At the PBE+D3(BJ) level, TeCrO₆ (space group Pm) (remark: without LO-TO splitting) shows a highest zone-center phonon of 1034 cm-1.

According to Stillinger-Weber (force field), 4H-ZnS ((0001)-plane biaxial strain: -0.8%) (remark: without LO-TO splitting) has a highest zone-center phonon of 478 cm-1. In experiments on unstrained ZnS (F-43m), the highest zone-centre phonon is 277 cm⁻¹ (Raman scattering at room temperature).

At the non-SCC DFTB+LJ (tight binding) level, a two-dimensional (2D) nanosheet of MoS₂ (both in-plane lattice constants changed by +2.4%) (remark: without LO-TO splitting) shows a highest zone-center phonon of 705 cm-1.

At the SevenNet-l3i5 (machine-learned potential) level, Sn5C3Ge2 (space group P3m1) (remark: without LO-TO splitting) shows a highest zone-center phonon of 558 cm-1.

According to PET-OMat-S (machine-learned potential), Ru2PtNi2Si10 (space group R3m) (remark: without LO-TO splitting) has a highest zone-center phonon of 362 cm-1.

At the MACE-MPA-0 (machine-learned potential) level, Sc2YAlO6 (space group R3) (remark: without LO-TO splitting) shows a highest zone-center phonon of 631 cm-1.

At the MACE-MPA-0 (machine-learned potential) level, Hf₃NbO₈ (space group Amm2) (remark: without LO-TO splitting) shows a highest zone-center phonon of 673 cm-1.

At the SevenNet-l3i5 (machine-learned potential) level, NaNbOH₃ (space group P-1) (remark: doubtful: it relaxed to a cell whose proportions differ from the given one's by over 8%; without LO-TO splitting) shows a highest zone-center phonon of 1797 cm-1.

According to SevenNet-0 (machine-learned potential), RuCo₂Cu (space group Cm) (remark: without LO-TO splitting) has a highest zone-center phonon of 258 cm-1.

At the PBEsol level, PtInAl (space group F-43m) (remark: without LO-TO splitting) shows a highest zone-center phonon of 220 cm-1.

According to PBEsol, AlN (space group F-43m) ((001)-plane biaxial strain: -1.6%) (remark: without LO-TO splitting) has a highest zone-center phonon of 677 cm-1. When AlN (F-43m) is measured, the highest zone-centre phonon is 646 cm⁻¹ (film, infrared spectroscopic ellipsometry).

According to rev-vdW-DF2, LiInO₂ (space group P4/mmm) (external pressure of 5 GPa) (remark: without LO-TO splitting) has a highest zone-center phonon of 690 cm-1.